1. Pd6TaSc (P4/mmm): PET-OMat-S (machine-learned potential) (remark: without LO-TO splitting) highest-frequency Γ mode without LO–TO splitting 207 cm⁻¹
2. ZnLiPS4 (I-4), biaxial ε∥ = -4.5%, (001) plane: GGA-PBEsol (remark: without LO-TO splitting) highest-frequency Γ mode without LO–TO splitting 541 cm⁻¹
3. InSc2YN4 (I-4m2): PET-OMat-S (machine-learned potential) (remark: without LO-TO splitting) highest-frequency Γ mode without LO–TO splitting 495 cm⁻¹
4. CeOTe (F-43m): SevenNet-0 (machine-learned potential) (remark: without LO-TO splitting) highest-frequency Γ mode without LO–TO splitting 194 cm⁻¹
5. Li10CdCa (P6/mmm): PET-OMAD-S (machine-learned potential) (remark: without LO-TO splitting) highest-frequency Γ mode without LO–TO splitting 454 cm⁻¹
6. PbGe15 (P3m1): PET-OMat-S (machine-learned potential) (remark: without LO-TO splitting) highest-frequency Γ mode without LO–TO splitting 269 cm⁻¹
7. Hg3SSeTe (Imm2): Stillinger-Weber (force field) (remark: without LO-TO splitting) highest-frequency Γ mode without LO–TO splitting 333 cm⁻¹
8. alpha-Li2O, biaxial ε∥ = +2%, (111) plane: LAK (remark: doubtful; without LO-TO splitting) highest-frequency Γ mode without LO–TO splitting 583 cm⁻¹ [measured: unstrained Li2O (antifluorite, Fm-3m): highest zone-centre phonon = 520 cm⁻¹ (powder, Raman spectroscopy)]
9. TiSiC2 (R3m), -1% biaxial strain in the (0001) plane: GGA-PBEsol (remark: without LO-TO splitting) highest-frequency Γ mode without LO–TO splitting 761 cm⁻¹
10. Al2NiRu (P4/mmm), uniaxial strain ε = +0.8% along [001]: RPBE (remark: without LO-TO splitting) highest-frequency Γ mode without LO–TO splitting 358 cm⁻¹
11. ordered Sn0.125Si0.875C (Pm): PET-OMAD-S (machine-learned potential) (remark: without LO-TO splitting) highest-frequency Γ mode without LO–TO splitting 901 cm⁻¹
12. ZB InAs, uniaxial strain ε = -1.5% along [111]: GGA-PBE (remark: without LO-TO splitting) highest-frequency Γ mode without LO–TO splitting 206 cm⁻¹ [measured: unstrained InAs (F-43m): highest zone-centre phonon = 221.8 cm⁻¹ (polycrystal, 295 K, micro-Raman)]
13. ordered Sc0.6Ga0.2Al0.2N (I4mm): MACE-MPA-0+D3(BJ) (machine-learned potential) (remark: without LO-TO splitting) highest-frequency Γ mode without LO–TO splitting 701 cm⁻¹
14. ZrLi2TeO6 (R3), biaxial ε∥ = +1.6%, (0001) plane: GGA-PBE (remark: without LO-TO splitting) highest-frequency Γ mode without LO–TO splitting 759 cm⁻¹
15. WSr2TeO8 (I-4): SevenNet-0 (machine-learned potential) (remark: without LO-TO splitting) highest-frequency Γ mode without LO–TO splitting 852 cm⁻¹
16. ordered In0.5Ga0.5N (P3m1): GFN1-xTB (tight binding) (remark: without LO-TO splitting) highest-frequency Γ mode without LO–TO splitting 465 cm⁻¹
17. TaPbGe2 (Pmm2): GGA-PBEsol (remark: without LO-TO splitting) highest-frequency Γ mode without LO–TO splitting 255 cm⁻¹
18. Na3As-type Rb3Sb, uniaxial strain ε = -3% along [1-100]: GGA-PBEsol (remark: without LO-TO splitting) highest-frequency Γ mode without LO–TO splitting 99 cm⁻¹
19. Ca3SbN (Pm-3m): GGA-PBE (remark: without LO-TO splitting) highest-frequency Γ mode without LO–TO splitting 316 cm⁻¹
20. HgI2, two-dimensional (2D) nanosheet: PET-OMat-S+D3(BJ) (machine-learned potential) (remark: without LO-TO splitting) highest-frequency Γ mode without LO–TO splitting 134 cm⁻¹
21. CuAgBr2 (P-4m2): PET-MAD-S 1.6+D3(BJ) (machine-learned potential) (remark: without LO-TO splitting) highest-frequency Γ mode without LO–TO splitting 155 cm⁻¹
22. PdP2 (C2/c), biaxial ε∥ = +0.5%, (001) plane: DFT-LDA (remark: without LO-TO splitting) highest-frequency Γ mode without LO–TO splitting 470 cm⁻¹
23. rutile SnO2, uniaxial strain ε = -0.8% along [001]: rigid-ion Morse (force field) (remark: without LO-TO splitting) highest-frequency Γ mode without LO–TO splitting 859 cm⁻¹ [measured: unstrained SnO2 (rutile, P42/mnm): highest zone-centre phonon = 779.2 cm⁻¹ (powder, Raman)]
24. GaS, sheet, +3% uniaxial strain in its plane, at right angles to a shortest lattice vector: PET-OMAD-S (machine-learned potential) (remark: without LO-TO splitting) highest-frequency Γ mode without LO–TO splitting 348 cm⁻¹